Calculated properties

Task: estimate the r2SCAN+rVV10 result for Ge2SiC [No. 115] (ε_biax = +3% in the (001) plane, all other strains zero).
Answer: near-Fermi-level density of states (DOS, window half-width ≈ 0.2 eV) 0.043 states/eV per atom, strain energy 23.45 meV/atom and mean in-plane stress σ∥ (positive = tensile) 7.146 GPa

Task: estimate the PBE+D3(BJ) result for Ag [No. 225] (at a pressure of 5 GPa).
Answer: near-Fermi-level density of states (DOS, window half-width ≈ 0.2 eV) 0.256 states/eV per atom, mean magnitude of the group velocity on the Fermi surface 14.41 10⁵ m/s, direction-averaged Drude plasma frequency 9.361 eV and ρ0λ averaged over transport directions 8.192 10⁻¹⁶ Ω m²
Measurements on Ag (Fm-3m) at ambient pressure find a plasma energy of 9.01 eV (Drude fit by eye to infrared optical constants).